Calculated properties

compound, symmetry, case, theory, remark, highest zone-center phonon [cm-1], expt.
Zn2Hg2Se3Te, "C2, No. 5", -, MACE-MPA-0 (machine-learned potential), without LO-TO splitting, 188, -
Al2InScN4, "P2/m, No. 10", under an applied pressure of 2 GPa, GGA-PBEsol, without LO-TO splitting, 665, -
CsC2O2, C2/m, -, r²SCAN, without LO-TO splitting, 1789, -
ordered Mg0.5Zn0.5Pt3, "Fm-3m, No. 225", -, GGA-PBEsol, without LO-TO splitting, 294, -
CuLuSi, "P63/mmc, No. 194", -, r²SCAN, without LO-TO splitting, 352, -
Ti2TaHfN4, "Pmm2, No. 25", -, PET-MAD-S 1.6 (machine-learned potential), without LO-TO splitting, 696, -
NaSr2LaSe4, P2/m, -0.5% biaxial strain in the (001) plane, r²SCAN, without LO-TO splitting, 181, -
Hf3GeSn2, "P3m1, No. 156", cell parameters taken from Pb3GeSn2, PET-OMAD-S (machine-learned potential), "doubtful: a control may not isolate what it is meant to, or may not be quite as described; without LO-TO splitting", 197, -
Ni4AgZr, "F-43m, No. 216", -, HSE, without LO-TO splitting, 362, -
ZrO2, "R-3m, No. 166", -, r²SCAN+D3(BJ), without LO-TO splitting, 597, "ZrO2 (monoclinic, P21/c): highest zone-centre phonon = 757 cm⁻¹ (highest Raman-active mode, Raman spectroscopy)"
Ti2Si2O7, "C2/m, No. 12", -, r²SCAN, doubtful: it relaxed to a cell whose proportions differ from the given one's by over 8%; without LO-TO splitting, 1173, -
cinnabar-type CdTe, "P3121, No. 152", -, LDA, without LO-TO splitting, 177, CdTe (F-43m): highest zone-centre phonon = 141 cm⁻¹ (Raman scattering)
Ru2SrO6, "P-31m, No. 162", "(10-10) biaxial strain, ε = +0.8%", PET-MAD-S 1.6 (machine-learned potential), without LO-TO splitting, 644, "unstrained Ru2SrO6 (layered hexagonal, Ru honeycomb, P-31m): highest zone-centre phonon = 632.5 cm⁻¹ (powder, 300 K, polarized Raman)"
Al3AuY3Si2, "P-62m, No. 189", -, PET-OMat-S (machine-learned potential), without LO-TO splitting, 291, -
NiPt2Co, "P4/mmm, No. 123", -, EAM (force field), without LO-TO splitting, 245, -
Ta3W5, Im-3m, -, r²SCAN, without LO-TO splitting, 209, -
Zn2CaK2Te4, "C2/m, No. 12", cell parameters taken from K2CaCd2Te4, r²SCAN, without LO-TO splitting, 204, -
MnCr2Ta, "F-43m, No. 216", -, HISS, without LO-TO splitting, 319, -
Ga3InTe3Se, "P3m1, No. 156", "(0001) biaxial strain, ε = +1.5%", r²SCAN+D3(BJ), without LO-TO splitting, 284, -
Ga3Cu2, "P-3m1, No. 164", uniaxial strain ∥ [0001]: +2.25%, HSE, without LO-TO splitting, 201, -
TaBS, "R-3m, No. 166", -, r²SCAN+D3(BJ), without LO-TO splitting, 709, -
BiKFr2H2F4, "I4/mmm, No. 139", -, HSE, without LO-TO splitting, 1232, -
A15 GaV3, -, -, HSE, without LO-TO splitting, 267, -
InCdRbBr6, "P312, No. 149", -, SevenNet-l3i5 (machine-learned potential), without LO-TO splitting, 165, -